Calculated properties

compound  symmetry  case  theory  remark  result  observed
Pt3CuAl4  Pmmm  -  MS2  -  mean atomic volume 14.0 A^3/atom  -
Ag2CO3  P21/m  -  DFT-LDA  doubtful: it includes the strain energy of another functional's geometry  formation energy from the elements -0.92 eV per atom  formation enthalpy = -506.14 kJ/mol (298 K)
AgIr2Cu21  P2/m  -  HSE  -  electronic density of states near the Fermi level (within about 0.4 eV) 0.319 states/eV per atom  -
alpha-quartz germania  -  ε_[0001] = -2%, uniaxial  r²SCAN  -  CBM effective mass 0.41 m0  -
TiVO4  Pmc21  -  MACE-MPA-0 (machine-learned potential)  without LO-TO splitting  ω_max(Γ) 691 1/cm  -
La4Y3AlO12  P-1  +2.4% equibiaxial strain in (100)  r²SCAN  -  E_strain 10.46 meV atom⁻¹; average in-plane stress (tensile positive) 4.993 GPa  -
InMnOSe  P4/nmm  -  HSE  -  total magnetic moment per atom 0.92 μB per atom  -
VPO5  P4/nmm  started as P4/nmm  r²SCAN  -  bulk modulus B 69 GPa  -
MgSc2GeO6  P-6m2  -  GGA-PBEsol  -  mean atomic volume 11.1 A^3/atom  -
carbon ditelluride  Pbcn  -  DFT-LDA  -  mean atomic volume 29.1 A^3/atom  -
zirconium monogermanide  P63/mmc  -  r²SCAN  -  formation energy from the elements -0.68 eV per atom  -
gamma-MoNi3  -  +2.4% equibiaxial strain in (001)  HSEsol  -  calculated energy band gap 0.00 eV  -
Cs2PdO2  Immm  at the lattice parameters of Rb2PdO2  HSE  -  calculated smallest valence-to-conduction band gap at the same k-point 3.023 eV  -
Nb2Co3Ge  P63/mmc  -  GGA-PBEsol  -  volumetric mass density 9.436 g cm⁻³; mean distance to the closest neighbouring atom 2.472 Å; a-axis length 4.840 Å; c-axis length 7.552 Å; average distance from the Nb site to its 16 nearest neighbors 2.823 Å  -
Rb2GeBr2I2  I4/mmm  +2% equibiaxial strain in (001)  LAK  -  mean atomic volume 41.5 A^3/atom  -
AuCu4In3  P3m1  -  r²SCAN  -  volumetric mass density 9.578 g cm⁻³; mean distance to the closest neighbouring atom 2.637 Å; a-axis length 3.077 Å; c-axis length 16.82 Å; average distance from the Au site to its 12 nearest neighbors 2.862 Å  -
Cu3S2Se  P-4m2  -  r²SCAN  -  electronic density of states near the Fermi level (within about 0.4 eV) 0.744 states/eV per atom  -
YCo3B2  P6/mmm  -  r2SCAN+rVV10  -  mean atomic volume 10.6 A^3/atom  volume = 11.01 Å³/atom (diffraction)
Rh6Pt  C2/m  -  optB88-vdW  -  electronic density of states near the Fermi level (within about 0.2 eV) 1.430 states/eV per atom  -
TlAgMnSnBr6  R3  -  optPBE-vdW  -  strong optical absorption onset E_onset at 10 μm⁻¹ 2.509 eV; reflectance at 589 nm 22.20 %; n at 589 nm 2.782; extinction coefficient at 589 nm 0.002; n at 193 nm 1.438; extinction coefficient at 193 nm 1.202  -
Hf3FeRh2  P4/mmm  +2.4% biaxial strain in the (001) plane  MS-B86bl  -  total magnetic moment per atom 0.14 μB per atom  -
Ta2P  I4/mcm  -  SCAN  -  electronic density of states near the Fermi level (within about 0.2 eV) 0.644 states/eV per atom  -
W5Mo  C2/m  +3.6% equibiaxial strain in (100)  GGA-PBEsol  -  mean atomic volume 16.4 A^3/atom  -
calcium sulfide  P63/mmc  -  r²SCAN  -  mean atomic volume 28.2 A^3/atom  CaS (Fm-3m): volume = 23.03 Å³/atom (diffraction)
C4H12Br4FeP  F-43m  +1% equibiaxial strain in (001)  HSE06+D3  doubtful: the step to a band edge, which was taken from another method's bands, may not hold here  calculated energy band gap 3.21 eV  -
Li2HgSiSSe3  Cm  -  PET-MAD-S 1.6 (machine-learned potential)  -  mean atomic volume 23.2 A^3/atom  -
Rh3IrAl4  P4/mmm  -  GGA-PBEsol  without LO-TO splitting  ω_max(Γ) 420 1/cm  -
Ho2CN2O2  P-3m1  -  SCAN0  -  total magnetic moment per atom 1.14 μB per atom  -
Co2Ti3O8  C2/m  -  SevenNet-l3i5 (machine-learned potential)  -  G_VRH 42.83 GPa; VRH-averaged elastic modulus E 116.0 GPa; Voigt-Reuss-Hill Poisson ratio ν_VRH 0.354; longitudinal acoustic velocity (polycrystalline average) 6.566 km/s; transverse wave speed cT in a polycrystalline solid 3.123 km/s; Debye temperature ΘD from the average sound velocity 465.7 K  -
CaWAs3  C2/m  -  PET-OMAD-S (machine-learned potential)  without LO-TO splitting  ω_max(Γ) 299 1/cm  -
Pt2NiAg3  C2/m  on the lattice of Pt2NiCu3  PBEsol+DMFT  -  largest screened d-shell local moment in the paramagnetic phase 0.206 μ_B; maximum instantaneous local moment of a d shell 0.992 μ_B; quasi-particle mass in units of the bare band mass 1.413  -
4H-silicon carbide  P63mc  -  r²SCAN  -  bulk modulus B 228 GPa  bulk modulus = 220 GPa (4H, 300 K)